Computed values

At the r2SCAN meta-GGA level, BaLa4Mg5 (space group P4/mmm) shows a bulk elastic modulus of 29 GPa.
According to r2SCAN+rVV10, SnIn$_2$Se$_3$ (space group P2$_1$/m) has a bulk elastic modulus of 26 GPa.
According to r2SCAN+U, AuNiF$_6$ (space group R-3) has a bulk elastic modulus of 40 GPa.
According to r2SCAN+rVV10, Rb$_2$Ge$_2$S$_5$ (space group C2/c) has a bulk elastic modulus of 17 GPa.
At the r2SCAN meta-GGA level, SrCu2O3 (space group Cmmm) shows a bulk elastic modulus of 108 GPa.
At the r2SCAN meta-GGA level, RhZr$_5$ (space group C2/m) shows a bulk elastic modulus of 102 GPa.
At the r2SCAN meta-GGA level, Al$_3$TiSc$_5$ (space group P6$_3$/mcm) shows a bulk elastic modulus of 76 GPa.
At the r2SCAN+rVV10 level, Bi$_3$AsTe$_6$ (space group R3m) shows a bulk elastic modulus of 30 GPa.
Measurements on TaP (I41md) find a bulk modulus of 225 GPa (synchrotron XRD in a diamond anvil cell). At the r2SCAN meta-GGA level, TaP (space group P-6m2) shows a bulk elastic modulus of 211 GPa.
According to r2SCAN+rVV10, Sb2AsS2 (space group C2/m) has a bulk elastic modulus of 34 GPa.
At the r2SCAN meta-GGA level, GaLaBaO$_4$ (space group P2$_1$2$_1$2$_1$) shows a bulk elastic modulus of 107 GPa.
At the r2SCAN meta-GGA level, BiNa$_3$O$_4$ (space group P2/c) shows a bulk elastic modulus of 69 GPa.